With HSE06@PBE, we obtain for ferroelectric orthorhombic HfO2 a calculated bandgap of 6.19 eV. When HfO2 (phase not stated) is measured, the band gap is 5.9 eV. With PBE+D3(BJ), we obtain for a (100) slab of orthorhombic ordered In0.5Ga0.5P (Pmn21, no. 31) (film 10.0 angstroms in thickness) a calculated bandgap of 1.09 eV. When bulk In0.5Ga0.5P (alloy, F-43m) is measured, the band gap is 1.9 eV (295 K). With HSE, we obtain for the (010) surface of Ge2BiSbTe5 (Cm) (12.3 Å film) (remark: doubtful: differences from other cells or methods may come from unequal k-meshes, smearings or other settings) a calculated bandgap of 1.21 eV. Calculations on monoclinic ordered Si0.5Ge0.5C (Cm, no. 8) with HSE06@PBE yield a calculated bandgap of 3.28 eV. Calculations on a (110) slab of tetragonal vanadium niobium oxide (VNbO4) (I41md, no. 109) (film 4.7 angstroms in thickness) with r²SCAN+rVV10 yield a calculated bandgap of 0.85 eV. With GGA-PBEsol, we obtain for tetragonal ordered PdGe0.5Si0.5 (P4/mmm, no. 123) a calculated bandgap of 0.00 eV. With HSE06@PBE, we obtain for orthorhombic tantalum oxide (Ta2O5) (Cmmm, no. 65) a calculated bandgap of 3.95 eV. When Ta2O5 (phase not stated) is measured, the band gap is 4.0 eV (approximate). Calculations on GeSb2Se2Te2 (R3m) with DFT-LDA yield a calculated bandgap of 0.39 eV. With DFT-LDA, we obtain for monoclinic ordered Hf0.25Zr0.75Si0.75Ge0.25 (Pm, no. 6) a calculated bandgap of 0.00 eV. With HSEsol, we obtain for O3-NaCoO2 (R-3m) a calculated bandgap of 3.89 eV. With HSE06@PBE, we obtain for an ultrathin sheet of monoclinic ordered BiSbS1.5Te1.5 (Cm, no. 8) (1 layer thick) a calculated bandgap of 1.21 eV. With HSE06@PBE, we obtain for orthorhombic ZrGe2SiO8 (Cmmm, no. 65) a calculated bandgap of 4.09 eV.